Computed values

crystal & space group & system & functional & remark & result & measured \\
\hline
OsSi & Pm-3m & +1.5% shear strain between [110] and [001] & MACE-MPA-0 (machine-learned potential) & - & wavenumber of the lowest-lying optical phonon at the Brillouin zone centre (negative if imaginary) 182.1 cm^-1 & - \\
Cd6SSe3Te2 & P3m1 & - & PBEsol & - & formation energy -0.40 eV/atom & - \\
Ga$_{2}$AlBAs$_{4}$ & No. 6 & - & PBE & - & unit-cell edge length a 5.566 angstrom; b 3.880 angstrom; lattice constant c 7.813 angstrom; mass density 4.693 g/cm³; average nearest-neighbor distance ⟨d$_{NN}$⟩ 2.299 angstrom; lattice angle β of the conventional cell 90.11 ° & - \\
Na$_{2}$Bi$_{2}$S$_{3}$Te & No. 8 & uniaxially strained by +1.6% along [100], zero transverse strain & PBEsol+D3 & - & hole conductivity effective mass (directional harmonic mean) 0.721 m_0 & - \\
Ta$_{2}$Nb$_{2}$CN$_{3}$ & No. 187 & (0001) in-plane biaxial strain of +1.6% & PW91 & - & computed electronic band gap 0.00 eV & - \\
HfNbCN & No. 187 & - & PBEsol & - & unit-cell edge length a 3.715 angstrom; lattice constant c 4.427 angstrom; mass density 9.331 g/cm³; average nearest-neighbor distance ⟨d$_{NN}$⟩ 2.145 angstrom & - \\
KLiMn3O6 & C2 & - & r2SCAN+rVV10 & doubtful: it includes the strain energy of another functional's geometry & formation energy -2.06 eV/atom & - \\
molybdenum sulfide MoS$_{2}$ & - & freestanding sheet & PBE & - & density of states within about 0.2 eV of the Fermi energy 0.483 states/eV per atom & - \\
Al$_{2}$PCl$_{2}$Br & No. 10 & +3% shear, axes [001] and [010] & PBE+D3(BJ) & doubtful: the cell may not be fully relaxed & wavenumber of the lowest-lying optical phonon at the Brillouin zone centre (negative if imaginary) 15.90 cm^-1 & - \\
tungsten molybdenum vanadium silicide W$_{2}$MoV$_{3}$Si$_{3}$ & No. 107 & - & optB88-vdW & doubtful: it includes the strain energy of another functional's geometry & formation energy -0.10 eV/atom & - \\
zinc tin oxide ZnSnO$_{2}$ & No. 99 & - & HSE06@PBE & - & computed electronic band gap 2.33 eV & - \\
Ni3Cu3Sn2 & R-3m & - & PET-OMat-S (machine-learned potential) & - & formation energy -0.06 eV/atom & - \\
Lu2Mn2O7 & Fd-3m & - & HSE03 & - & net spin moment 0.55 Bohr magnetons per atom & saturation moment per atom 0.4727 μB (powder, 5 K, magnetization versus field) \\
niobium molybdenum nitride NbMoN$_{2}$ & No. 25 & - & MACE-MPA-0 (machine-learned potential) & - & arithmetic mean of the Voigt and Reuss shear moduli 154.4 GPa; modulus of elasticity (Hill average) 409.6 GPa; VRH Poisson's ratio 0.326; v$_{L}$ (polycrystal) 8.343 km s⁻¹; polycrystalline shear wave velocity 4.237 km s⁻¹; Debye temperature Θ$_{D}$ from the average sound velocity 646.4 K & - \\
ordered W$_{0.5}$Mo$_{0.5}$Se$_{2}$ & No. 9 & - & PBE & doubtful: it includes the strain energy of another functional's geometry & formation energy -0.61 eV/atom & - \\
MoSSe & P-6m2 & +1% uniaxial strain along [11-20] & rev-vdW-DF2 & - & effective mass of electrons 0.64 m_0 & - \\
ordered Mg$_{0.75}$Zn$_{0.25}$O & No. 166 & +1% uniaxial deformation along [0001] & PBE & doubtful & σ$_{uniaxial}$ (tensile > 0) 3.253 GPa & - \\
ZrRuPBr & No. 25 & - & PBE & - & atomic volume 23.3 A^3/atom & - \\
PbSiGe$_{2}$ & No. 156 & - & PET-MAD-S 1.6 (machine-learned potential) & - & formation energy 0.22 eV/atom & - \\
magnesium cadmium zinc oxide MgCd$_{2}$ZnO$_{4}$ & No. 156 & (11$\bar{2}$0) in-plane biaxial strain of -1.5% & PBE & - & atomic volume 14.4 A^3/atom & - \\
P-Cu$_{2}$WS$_{4}$ & - & (001) in-plane biaxial strain of -1.5% & PBE+D3(BJ) & - & wavenumber of the lowest-lying optical phonon at the Brillouin zone centre (negative if imaginary) 89.59 cm^-1; average ε$_{∞}$ 6.540 & - \\
intermetallic Co$_{3}$Au$_{3}$Sn$_{2}$ & No. 38 & -3% uniaxial deformation along [100] & PBEsol & doubtful & unit-cell edge length a 3.956 angstrom; b 5.672 angstrom; lattice constant c 11.60 angstrom & - \\
BiSb$_{3}$Te$_{6}$ & - & freestanding sheet, biaxially strained in plane by +0.5% & PBEsol & - & conduction band minimum below the vacuum level 4.41 eV & - \\
SiSn & R3m & - & revPBE+D3(BJ) & - & density of states within about 0.2 eV of the Fermi energy 0.108 states/eV per atom & - \\
La$_{2}$GaBO$_{6}$ & No. 225 & - & PBEsol & - & computed electronic band gap 3.24 eV & - \\
tantalum tungsten nitride TaW$_{5}$N$_{6}$ & No. 12 & - & MACE-MPA-0 (machine-learned potential) & - & atomic volume 10.1 A^3/atom & - \\
Au$_{2}$C$_{3}$I & No. 166 & - & PBEsol & doubtful: the gap is so narrow that the bands may be crossed or inverted & computed direct gap E$_{g}$,dir 0.143 eV & - \\
VRuO4 & Cmmm & +2.4% uniaxial strain along [001] & vdW-DF-cx & - & computed electronic band gap 0.00 eV & - \\
SiGe5N8 & Pm & - & PBE & - & atomic volume 12.5 A^3/atom & - \\
1T-TaSe$_{2}$ & No. 164 & - & PBE+D3(BJ) & - & bulk modulus B$_{0}$ 49 GPa & TaSe2 (phase not stated): bulk modulus 44 GPa \\
SnSb$_{2}$Te$_{4}$ & - & freestanding sheet & PBEsol & - & IP 4.85 eV & - \\
Sn$_{2}$GePb & No. 6 & - & PET-OMAD-S (machine-learned potential) & - & wavenumber of the lowest-lying optical phonon at the Brillouin zone centre (negative if imaginary) 12.00 cm^-1 & - \\